Simulation summary

Formula	Space group	System	experiment	Method	Remark	Calculated electronic band gap [eV]
La₂O₃	P3̄m1, No. 164	P = 8 GPa	La2O3 (P-3m1) at ambient pressure: band gap = 5.7 eV	QSGW	-	6.3
Zr2SnC MAX phase	P63/mmc	-	-	HSE06	-	0.0
ZnGaSnBi₂Sb	Imm2, No. 44	-	-	AM05	-	0.0
SrInGeH	P3m1, No. 156	-	-	evGW0@r²SCAN	-	1.0
MgCO₃	P321, No. 150	-	-	HSE06	-	6.9
K₂PbI₄	C2/m, No. 12	-	-	BLYP	-	2.4
In₅Al₃Sb₈	Cm, No. 8	-	-	HSE06	-	0.9
K2SnHfSe4	P2/m	-	-	HSE06	-	0.6
Ge3S5Se	Cm	+3% biaxial strain in the (001) plane, other dimensions held	-	HSE06	-	1.1
wurtzite ZnTe	P6₃mc, No. 186	-	ZnTe (P63mc): band gap = 2.3 eV (nanostructure, micro-photoluminescence of single nanowires at room temperature)	r²SCAN0	-	3.3
Na₂O	Pnma, No. 62	-	-	LDA	-	2.0
Nb₂Zn	I4/mmm, No. 139	-	-	PBEsol+DMFT	-	0.0
NbRh₃In₂	P4/mmm, No. 123	-	-	HSE03	-	0.0
HgZnSSe	Pmm2, No. 25	-	-	GW (G₀W₀@HSE06)	-	1.3
ZnGa₂SnN₄	Pmm2, No. 25	-	-	rVV10	-	0.0
15R-SiC	R3m, No. 160	-	band gap = 2.99 eV (15R)	TPSSh	-	2.6
FeBe3	P4/mmm	+0.8% uniaxial strain along [110]	-	r2SCAN	not the ground state	0.0
ferroelectric LiNbO₃	-	-	band gap = 4.0 eV (trigonal)	HSE06	-	5.0
NbRhSn	F-43m	-	-	GW (G₀W₀@HSE06)	-	1.1
CdSe	P4₂/mnm, No. 136	-	CdSe (phase not stated): band gap = 1.74 eV (bulk material)	DSH+SOC	-	2.0
OsAsSb	Pmn2₁, No. 31	-	-	B1WC	-	1.2
RuZn2Ge	P63/mmc	-	-	LDA	-	0.0
2H-NbS₂	-	shear strain of +2.25% between the [11̄00] and [0001] directions	unstrained NbS2 (2H, P63/mmc): band gap = 0 eV (a metal, no gap)	HSE06+D3(BJ)	-	0.0
hexagonal close-packed Al	-	shear strain of +2.4% between the [11̄00] and [0001] directions	unstrained Al (Fm-3m): band gap = 0 eV (a metal, no gap)	HSE06	-	0.0
AgCu2Sn	Amm2	-	-	PBEsol	-	0.0
GaB₂	P6/mmm, No. 191	-	-	WC	-	0.0
HfZr₃Ag₂	P4mm, No. 99	-	-	HSE06	-	0.0
Sr2SbCl	R-3m	on the lattice of Sr2AsCl	-	HSE06	-	1.1
Fr₂LuAgBr₆	Fm3̄m, No. 225	[110] axis strained uniaxially by +1.5%	-	B1WC	doubtful: the step to a band edge, which was taken from another method's bands, may not hold here	4.0
CaIr₂O₆	P3̄1m, No. 162	in the BaIr₂O₆ lattice	-	r2SCAN	-	0.0
BaPtSn	P6̄m2, No. 187	-	-	HSEsol	-	0.0
LaPd₂Ga	P6₃/mmc, No. 194	-	-	HSEsol	-	0.0